Task: estimate the DFT-PBEsol result for paraelectric LiNbO3 [R-3c].
Answer: atomic volume 11 Å3/atom
When LiNbO3 (R-3c) is measured, the volume is 10.29 Å³/atom (diffraction).

Q: What does DFT (LDA) give for CuInSi2O6 [R3] (remark: doubtful)?
A: The harmonic mean of the directional hole effective masses is 4.194 mₑ.

Task: estimate the DFT-r2SCAN result for Cu4BaP2 [R-3m, #166] (under biaxial strain of -2% in the (0001) plane).
Answer: atomic volume 16 Å3/atom

Task: estimate the HSE06+D3 result for Al2MgS4 [R-3m, #166].
Answer: B0 36 GPa

Task: estimate the DFT-r2SCAN result for Ni2TiHfSi2 [R3m, #160] ((0001) in-plane biaxial strain of -1.5%, no out-of-plane cell relaxation).
Answer: harmonic mean of the directional hole effective masses 0.820 mₑ and mean in-plane stress (negative in compression) -6.496 GPa

Task: estimate the HSE06@PBE result for AgAsF4 [Pmn2_1, #31].
Answer: computed VBM–CBM gap 4.1 eV

Task: estimate the r2SCAN0 result for C14H10Br4FeS9 [P-1].
Answer: magnetization M 0.1 μB per atom

Task: estimate the MS0 result for SnNiRe [P-43m, #215] (at 15 GPa).
Answer: magnetization M 0.1 μB per atom

Task: estimate the PET-OMat-S (machine-learned potential) result for AuRh2Y3 [P4/mmm, #123].
Answer: Hill-averaged shear modulus GH 36.65 GPa, Young's modulus E in the Hill approximation 97.77 GPa, stiffness matrix element C11 147.1 GPa, stiffness matrix element C12 80.88 GPa, stiffness matrix element C13 68.31 GPa and stiffness matrix element C33 153.1 GPa

Task: estimate the DFT (LDA) result for Ga2Pt4TaSc [P-6m2, #187].
Answer: electronic DOS in a window of about ±0.2 eV centered on the Fermi energy 0.461 states/eV per atom

Task: estimate the DFT-PBEsol result for ZnInAlSeTe3 [P1].
Answer: cell parameter a 5.886 Å, lattice parameter b 5.892 Å, lattice parameter c 7.273 Å, density ρ 5.336 g/cm3 and mean NN distance 2.555 Å

Task: estimate the MACE-MPA-0 (machine-learned potential) result for Hg3Be2SSe4 [R3m, #160].
Answer: heat of formation -0.3 eV atom⁻¹